Computed values

WTeO6 (R-3)
functional: r²SCAN+D4
formation energy: -1.64 eV/atom

Li2YInO4 (I-4m2)
functional: r2SCAN
formation energy: -2.52 eV/atom

Ni2SiP3 (Pm)
functional: r2SCAN
formation energy: -0.36 eV/atom

Sc2OsPt (Fm-3m)
functional: r2SCAN
formation energy: -0.91 eV/atom

C15 GdPt2
functional: r2SCAN
formation energy: -1.14 eV/atom
lab value: formation enthalpy = -299.9 kJ/mol (powder, direct synthesis calorimetry)

UNiGe (Pnma)
functional: PBEsol
formation energy: -0.41 eV/atom

La2CrO4 (I4/m)
functional: r²SCAN+U
formation energy: -3.16 eV/atom

LiErO2 (I41/amd)
functional: PBE
formation energy: -2.96 eV/atom